Computed values

Formula  Space group  Case  Functional  Result  observed
BaMgTe2  Cmcm  -  PET-OMat-S (machine-learned potential)  lowest optical phonon frequency at Γ (imaginary shown as negative) -35.81 cm-1  -
monoclinic ordered In₂S₀.₅Se₀.₅  No. 12  (001)-plane biaxial strain: -1%  DFT-PBEsol  lowest optical phonon frequency at Γ (imaginary shown as negative) 35.50 cm-1  -
monoclinic Ga₂Se₂S  No. 8  ε_biax = -4.5% in the (100) plane, all other strains zero  r2SCAN+D3(BJ)  lowest optical phonon frequency at Γ (imaginary shown as negative) 42.94 cm-1  -
rhombohedral Hg₂Ga₂O₅  No. 160  -  DFT-PBEsol  lowest optical phonon frequency at Γ (imaginary shown as negative) 23.02 cm-1  -
tetragonal bismuth oxyselenide  No. 139  at 5 gigapascals  DFT-PBEsol  lowest optical phonon frequency at Γ (imaginary shown as negative) 74.79 cm-1; average lattice thermal conductivity at 300 K 5.195 W/(m K); 300 K lattice thermal conductivity (LTC) transverse to the c axis 6.278 W/(m K); c-axis lattice thermal conductivity at 300 K 3.028 W/(m K); directionally averaged lattice thermal conductivity at 300 K without isotope scattering 5.274 W/(m K)  Bi2O2Se (I4/mmm) at ambient pressure: thermal conductivity 1 W/(m K) (polycrystal, 295 K, measured total); Bi2O2Se (I4/mmm) at ambient pressure: thermal conductivity 1.74 W/(m K) (single crystal, in the basal plane, 300 K, frequency-domain thermoreflectance), thermal conductivity 0.92 W/(m K) (single crystal, along c, 300 K, frequency-domain thermoreflectance)
monoclinic Nb₄Ni  No. 12  cell parameters taken from Nb₄Pd  MACE-MPA-0 (machine-learned potential)  lowest optical phonon frequency at Γ (imaginary shown as negative) 66.85 cm-1  -
monoclinic Na₂Se₅  No. 12  -  SevenNet-l3i5 (machine-learned potential)  lowest optical phonon frequency at Γ (imaginary shown as negative) -77.49 cm-1  -
monoclinic ordered BiSeI₀.₅Br₀.₅  No. 6  +2.4% [001] uniaxial strain, lateral dimensions fixed  rVV10  lowest optical phonon frequency at Γ (imaginary shown as negative) 36.64 cm-1  -